Calculated properties

Within PBE+D3(BJ), WMoO<sub>4</sub> (space group Cm) is found to have a lattice constant a of 10.10 Å, a lattice constant b of 2.824 Å, a lattice constant c of 4.892 Å, a density of 8.294 g/cm³, a mean distance to the nearest neighbour of 2.035 Å and a mean distance from W to its 6 nearest neighbours of 2.037 Å. The point defect Cl<sub>Se</sub> (site 4 of 4) in W<sub>3</sub>MoS<sub>4</sub>Se<sub>4</sub> (space group Cm) (doped with 25% chlorine) was studied in PBE+D3(BJ), where its lattice constant a equals 25.75 Å, its lattice constant b equals 3.191 Å, its lattice constant c equals 5.513 Å, its mean distance from the doped site to its 3 nearest neighbours equals 2.544 Å and its change in volume per atom equals -1.039 %. Measurements on YNi5 (P6/mmm) find a = 4.891, c = 3.961 Å (CaCu5 type) and a density of 7.76 g/cm³ (CaCu5 type, X-ray density from lattice constants). Within DFT-PBEsol, CaCu5-type YNi<sub>5</sub> is found to have a lattice constant a of 4.812 Å, a lattice constant c of 3.902 Å, a density of 8.117 g/cm³, a mean distance to the nearest neighbour of 2.459 Å and a mean distance from Ni to its 6 nearest neighbours of 2.397 Å. TaSiC<sub>2</sub> (space group P6<sub>3</sub>mc) was studied in DFT-PBEsol, where its lattice constant a equals 3.190 Å and its lattice constant c equals 11.05 Å. Within DFT-PBEsol, the point defect Ni<sub>Pd</sub> in IrPdGe (space group P4/nmm) (substitution level 1/8) is found to have a lattice constant a of 3.866 Å, a lattice constant c of 6.135 Å, a mean distance from the doped site to its nearest neighbour of 2.381 Å and a change in volume per atom of -0.496 %. Sb substituting for Mo in TiMoN2 (space group P-6m2) (11.1% Sb) was studied in DFT-PBEsol, where its lattice constant a equals 2.861 Å, its lattice constant c equals 5.531 Å, its mean distance from the doped site to its 6 nearest neighbours equals 2.277 Å and its change in volume per atom equals 1.752 %. Within rev-vdW-DF2, P substituting for S in 2H-WS2 (space group P63/mmc) (1 in 16) is found to have a lattice constant a of 3.183 Å, a lattice constant c of 12.20 Å, a mean distance from the doped site to its 3 nearest neighbours of 2.425 Å and a change in volume per atom of -0.740 %. SrInAl2Sb (space group P3m1) was studied in DFT-PBEsol, where its lattice constant a equals 4.515 Å, its lattice constant c equals 7.799 Å, its density equals 4.562 g/cm³, its mean distance to the nearest neighbour equals 2.826 Å and its shortest distance between two atoms equals 2.675 Å. Within DFT (r2SCAN), Cd4ZnTe5 (space group R3m) is found to have a lattice constant a of 4.571 Å, a lattice constant c of 56.22 Å, a density of 5.648 g/cm³, a mean distance to the nearest neighbour of 2.780 Å and a shortest distance between two atoms of 2.648 Å. Experimentally, LuBi2O4Cl (P4/mmm) has a = 3.823, c = 8.856 Å (powder X-ray diffraction). LuBi<sub>2</sub>O<sub>4</sub>Cl (space group P4/mmm) was studied in DFT-PBE, where its lattice constant a equals 3.855 Å and its lattice constant c equals 9.040 Å. Within PBE+D3(BJ), Se substituting for Br in Au2BrI (space group Amm2) (1 in 8) is found to have a lattice constant a of 3.872 Å, a lattice constant b of 6.927 Å, a lattice constant c of 8.213 Å, a mean distance from the doped site to its 2 nearest neighbours of 2.488 Å and a change in volume per atom of -1.317 %. CoPd (space group P-6m2) was studied in DFT-PBEsol, where its lattice constant a equals 2.654 Å, its lattice constant c equals 4.191 Å, its density equals 10.74 g/cm³, its mean distance to the nearest neighbour equals 2.596 Å and its shortest distance between two atoms equals 2.596 Å. The point defect Fe<sub>Ti</sub> in rutile titanium(IV) oxide (substitution level 1/8) was studied in DFT (LDA), where its lattice constant a equals 4.525 Å, its lattice constant c equals 2.896 Å, its mean distance from the doped site to its 6 nearest neighbours equals 1.869 Å and its change in volume per atom equals -1.720 %. The point defect N<sub>O</sub> (next to 1 Nb and 2 Ta) in TaNbO<sub>5</sub> (space group Pmc2<sub>1</sub>) (substitution level 1/20) was studied in DFT-PBEsol, where its lattice constant a equals 3.814 Å, its lattice constant b equals 7.207 Å, its lattice constant c equals 6.242 Å, its mean distance from the doped site to its 3 nearest neighbours equals 2.071 Å and its change in volume per atom equals -0.219 %. The point defect Mg<sub>Ti</sub> in Ti<sub>2</sub>TaAlC<sub>2</sub> (space group P6<sub>3</sub>/mmc) (doped with 8.33% magnesium) was studied in DFT-PBEsol, where its lattice constant a equals 3.093 Å, its lattice constant c equals 18.65 Å, its mean distance from the doped site to its 3 nearest neighbours equals 2.235 Å and its change in volume per atom equals 0.905 %. A sheet of TiPtSe3Te was studied in DFT-PBEsol, where its lattice constant a equals 3.615 Å, its lattice constant b equals 6.027 Å and its height between the outermost atoms equals 3.390 Å.